According to G0W0 with spin-orbit coupling, RbZnScTe3 in Cmcm has a computed E_gap of 2.0 eV.
At the HSE06 hybrid DFT level, Ba2GeSe in Cmcm shows a computed E_gap of 0.0 eV.
According to DD-r²SCANH with spin-orbit coupling, chalcopyrite AIS in I-42d has a computed E_gap of 1.7 eV. Experiment gives AgInS2 (I-42d) a band gap of 1.87 eV (chalcopyrite, direct).
At the GW (G₀W₀@r²SCAN) level, Sc2Se2S in C2/m (start: r²SCAN) shows a computed E_gap of 2.0 eV.
According to HSE06 hybrid DFT, HfTe4 in P4/mcc has a computed E_gap of 0.0 eV.
At the HSE06 hybrid DFT level, BaMgFe4O7 in Cc shows a computed E_gap of 2.2 eV.
According to HSE06 hybrid DFT, In2BiSe in I4_1/amd has a computed E_gap of 0.0 eV.
According to HSE06 hybrid DFT, LiGe2N3 in Cmc2_1 has a computed E_gap of 4.4 eV. Measurements on LiGe2N3 (Cmc21) find a band gap of 3.9 eV (powder, diffuse reflectance).
According to HSE06 hybrid DFT, Nd2Ti3O8I2 in Pbcn (remark: 4f levels left out) has a computed E_gap of 3.0 eV.
According to HSE06 hybrid DFT, CdZn2O3 in Imm2 has a computed E_gap of 1.7 eV.
According to GW (G₀W₀@HSE06), Ta2O3(TeO3)2 in P2_1/c has a computed E_gap of 5.6 eV.
At the HSE06 hybrid DFT level, rhombohedral perovskite BiAlO3 shows a computed E_gap of 4.1 eV.